First-principles data

DFT-PBEsol predicts that the (001) Ta₄MoC₄ surface in I4/m has a work function of 3.9 eV.
DFT (r2SCAN) predicts that Li₈TaNb₇O₂₄ in R3 has a shear modulus μ of 41 GPa and a tensile modulus of 106 GPa.
r2SCAN+rVV10 predicts that Ag₂CdSiTe₃Se in Cm has an Eb (hydrogenic donor) of 11.4 meV, a donor Bohr radius of 55.4 Å and a static dielectric constant for point-charge screening of 11.4.
DFT (r2SCAN) gives GdMg2Cu9 in P63/mmc a shear modulus μ of 46 GPa and a tensile modulus of 122 GPa.
r2SCAN+rVV10 predicts that farringtonite Mg₃(PO₄)₂ in P2₁/c has a ΔEf of -2.9 eV per atom. In the lab, it shows a formation enthalpy of -3780 kJ/mol (powder, 298 K, tabulated thermochemical value).
DFT (r2SCAN) gives weberite-type Sm₃TaO₇ in C222₁ a compression modulus of 145 GPa.
DFT (r2SCAN) predicts that the (102) MnCuAl₂ surface in P4/mmm has a surface energy of 1.4 J/m^2.
r2SCAN+rVV10 predicts that the (110) surface of D022 NbAl3 in I4/mmm has a work function of 4.1 eV.
DFT (r2SCAN) gives the (31-1) surface of Hf4C3 in C2/m (remark: on (31−1), with the saddle 0.78 eV below the gas) a r2SCAN activation energy for H₂O dissociation from the gas phase of 0.00 eV.
r2SCAN+U+rVV10 gives NiGa2O4 in Imma a max. atomic moment of 1.68 μ_B, a magnetisation μ0M of 0.00 T and an energy advantage of parallel spin alignment over the best alternative arrangement of -6 meV per magnetic atom.
a hybrid's calculation of manganese's light (HSE06 ΔSCF on r2SCAN+U's structure, scaled to measurement) predicts that α-BaCaAlF₇ has a Mn²⁺ emission energy of 2.328 eV.
vdW-DF-cx gives Ca₃Bi₂Te₆ in R3̄m a magnetization M of 0.0 μB per atom.
r2SCAN+rVV10 gives the (010) CsNdCdTe₃ surface in Cmcm a surface energy of 0.3 J/m^2.
DFT (r2SCAN) predicts that Y15IrSi16 in Cmm2 has a density ρ of 4.82 g/cm3, an energy above the convex hull of competing phases of 109 meV atom⁻¹, an energy of cohesion of 5.31 eV per atom and an electronic density of states at the Fermi level N(EF) of 0.57 per eV per atom.
DFT-PBEsol gives Hf₅N₂ in C2/c a compression modulus of 175 GPa.
r2SCAN+rVV10 gives the (111) CaF₂ surface in Fm3̄m an ionization energy of 8.5 eV. As measured, CaF2 (Fm-3m) has an ionisation energy of 11.96 eV (printed as work function, counted from valence band top).